Computed values

Crystal	Space group	Case	lab value	Theory	Remark	Result
ZrTi3O8	C2/m	at 6 GPa	-	rigid-ion Morse (force field)	-	cell volume per atom 11 Å3/atom
ThRh2	P63/mmc	at 4.5 GPa	-	GGA-PBEsol	without LO-TO splitting	highest optical phonon frequency at Γ 165 1/cm
YInAlN₃	P-3m1, #164	P-3m1 site ordering, fraction of unlike pairs = 33%	-	GGA-PBE	-	crystal density 6.242 g cm⁻³; average nearest-neighbour interatomic distance 2.262 Å; a-axis length 3.263 Å; lattice parameter c 15.73 Å
Sn₈S₃Se₃Te₂	Pm, #6	-	-	SevenNet-0 (machine-learned potential)	doubtful: it includes the strain energy of another functional's geometry	ΔE_f -0.4 eV atom⁻¹
SrCu₂O₂	I4₁/amd, #141	biaxially strained by -1.6% in the (001) plane	-	GGA-PBE	-	out-of-plane strain ε_⊥ for the (001) orientation 1.168 %
ZrTi₃Si₄	Cmc2₁, #36	-	-	r2SCAN+rVV10	doubtful: it includes the strain energy of another functional's geometry	ΔE_f -0.8 eV atom⁻¹
InAl₃O₆	R3, #146	biaxially strained by +2% in the (0001) plane	-	PBEsol+D3(BJ)	-	total energy per atom referenced to zero strain 11.17 meV/atom; mean in-plane stress (negative in compression) 9.284 GPa
Ti₄Si₃Ge	P2/m, #10	biaxially strained by +2% in the (100) plane, cell otherwise fixed	-	r2SCAN meta-GGA	-	average nearest-neighbour interatomic distance 2.665 Å; shortest bond length from Si to its first coordination sphere 2.641 Å; maximum distance from Si to its first-shell neighbors 3.031 Å
rutile titanium dioxide	P4₂/mnm, #136	7.5 GPa	TiO2 (rutile, P42/mnm) at ambient pressure: band gap = 3.0 eV	GW (G0W0@PBE)	-	computed band gap 3.2 eV
potassium chloride	P6₃/mmc, #194	-	KCl (Fm-3m): band gap = 8.7 eV	PBEsol+D3	-	computed band gap 4.9 eV
Al4P2AsSb	Cm	-	-	DFT-LDA	doubtful	electron effective mass m* 0.34 m₀
Au₄In₇Sn	P-43m, #215	-	-	DFT-LDA	-	ΔE_f -0.2 eV atom⁻¹